DFT results

When tetragonal KSrCa₃Co₈GaGe₇ (I4mm, tetragonal) is calculated with r2SCAN+rVV10, the calculated band gap is 0.0 eV.

When triclinic Na₃AgMg₄(PO₄)₄·4H₂O (P1, triclinic) (start: r²SCAN) is calculated with GW (G0W0@r2SCAN), the calculated band gap is 6.7 eV.

As measured, BeGeN2 (Pmc21) has a band gap of 4.9 eV (powder, diffuse reflectance). We ran r2SCANh on orthorhombic BeGeN₂ (Pna2₁, orthorhombic) and found that its calculated least direct gap is 5.01 eV, its density is 4.99 g/cm³ and its energy above competing phases is -158 meV/atom.

When monoclinic NdP₂ (P2₁/c, monoclinic) is calculated with DFT (r2SCAN), the shear modulus is 53 GPa and the Young's modulus is 130 GPa.

When the (001) surface plane of tetragonal Fr₂Sr₂Ta₃O₁₀ (I4/mmm, tetragonal) is calculated with r2SCAN+rVV10, the work function is 2.2 eV.

When hexagonal B₂O₃ (P6₃/m, hexagonal) is calculated with G0W0@r2SCAN, the least direct gap by G0W0 from r2SCAN is 10.27 eV and the excess of the least direct gap over the band gap by G0W0 from r2SCAN is 0.00 eV.

When monoclinic ScZr₃C₃Br₂ (P2/m, monoclinic) is calculated with DFT (r2SCAN), the shear modulus is 34 GPa and the Young's modulus is 85 GPa.

We ran r2SCAN+rVV10 on Va_I[0] in trigonal CoSc₂SbI₂ (P3m1, trigonal) (under iodine-rich conditions) and found that its formation energy is 3.3 eV.

When tetragonal NaTa₁₂Nb₄W₅Te₂ (P4/mmm, tetragonal) is calculated with DFT (r2SCAN), the bulk modulus is 144 GPa.

When hexagonal Cu₃ScAl₂O₆ (P6₃/mcm, hexagonal) is calculated with DFT (r2SCAN), the density is 4.94 g/cm³ and the cohesive energy is 5.68 eV/atom.

When orthorhombic Ni₄AgBi₅ (Cmcm, orthorhombic) is calculated with r2SCAN+rVV10, the magnetic moment is 0.0 μB/atom.

When CaLaMgTaO6 (Pc) is calculated with hybrid DFT (HSE06), the volume is 12 Å³/atom.

We ran hybrid DFT (HSE06) on trigonal Ni₆Al₂O₉ (P3̄1m, trigonal) and found that its formation energy is -1.9 eV/atom.

When the (10-10) surface of Sr2PtO4 (P-62m) is calculated with DFT (r2SCAN), the ionization potential is 3.2 eV.

In the lab, GaAsO4 (P3121) shows a formation enthalpy of -240.6 kcal/mol, or -1.739 eV/atom (298 K). When tetragonal GaAsO₄ (I4̄, tetragonal) is calculated with hybrid DFT (HSE06), the formation energy is -1.6 eV/atom.

As measured, CrTaO4 (alloy, P42/mnm) has a bulk modulus of 181 GPa. We ran DFT (r2SCAN) on CrTaO4 (P2/c) and found that its bulk modulus is 225 GPa.

When hexagonal Sr₃InN₃ (P6₃/m, hexagonal) is calculated with DFT (r2SCAN), the shear modulus is 42 GPa and the Young's modulus is 105 GPa.

When Ag2Pt3TiSe6 (P-3m1) is calculated with r2SCAN+rVV10, the formation energy is -0.6 eV/atom.

We ran DFT (r2SCAN) on Zr19TiSnSb12N3 (P312) and found that its magnetic moment is 0.0 μB/atom.

When cubic ordered W₀.₈₇₅Mo₀.₁₂₅ (Im3̄m, cubic) is calculated with DFT (r2SCAN), the mean energy of a set of vacancies is 3.50 eV.

As measured, Fe2O3 (R-3c) has a smallest direct gap of 2.58 eV (corundum, photoelectrochemical spectral response) and a density of 5.27 g/cm³ (hematite, 298 K). We ran r2SCANh on α-Fe₂O₃ (R3̄c, rhombohedral) and found that its calculated least direct gap is 2.88 eV, its density is 5.32 g/cm³ and its energy above competing phases is -121 meV/atom.

We ran BEEF-vdW on tetragonal ordered Hf₀.₂Ti₀.₈Ni₃ (P4/m, tetragonal) and found that its density is 8.52 g/cm³, its energy above competing phases is 23 meV/atom and its states at Fermi level is 0.29 per eV per atom.

When the (110) surface plane of orthorhombic TlBiO₃ (Pcca, orthorhombic) is calculated with r2SCAN+rVV10, the surface energy is 0.8 J/m2.

We ran r2SCAN, with a core hole on cubic Ca₃SnTe₄ (Pm3̄m, cubic) (element: Ca) and found that its mean Ca 2p3/2 binding energy with a core hole is 346.63 eV and its range of the Ca 2p3/2 binding energies over the sites is 0.00 eV.

When rhombohedral Ru₃Pt (R3̄m, rhombohedral) is calculated with DFT (r2SCAN), the density is 14.82 g/cm³, the energy above competing phases is 28 meV/atom, the cohesive energy is 6.13 eV/atom and the states at Fermi level is 1.02 per eV per atom.

We ran DFT (r2SCAN) on Ta2IrAl3 (P4/mmm) and found that its density is 11.31 g/cm³, its energy above competing phases is 120 meV/atom, its cohesive energy is 6.17 eV/atom and its states at Fermi level is 0.30 per eV per atom.

We ran r2SCAN+U on rhombohedral Cd₂Fe₃RhO₈ (R3̄m, rhombohedral) and found that its magnetic moment is 0.0 μB/atom.

When interstitial He in ZnTa2O6 (R3) is calculated with DFT (r2SCAN), the change of the cell's net moment with one He atom added is 0.00 μB.

We ran r2SCAN+rVV10 on the (112̄0) surface plane of rhombohedral BaSnF₆ (R3̄, rhombohedral) (against: CdTe) and found that its semilocal ionisation energy is 10.05 eV and its semilocal electron affinity is 3.98 eV.

When the (170) surface plane of orthorhombic NbNiB (Cmcm, orthorhombic) (NM calculation) is calculated with DFT (r2SCAN), the surface energy is 3.1 J/m2.

We ran DFT (r2SCAN) on monoclinic TaNb₄S₄ (Pm, monoclinic) and found that its density is 7.85 g/cm³, its energy above competing phases is 94 meV/atom, its cohesive energy is 5.99 eV/atom and its states at Fermi level is 0.59 per eV per atom.

We ran DFT-PBEsol on orthorhombic ScTi₂Al₃ (Cmmm, orthorhombic) and found that its calculated band gap is 0.0 eV.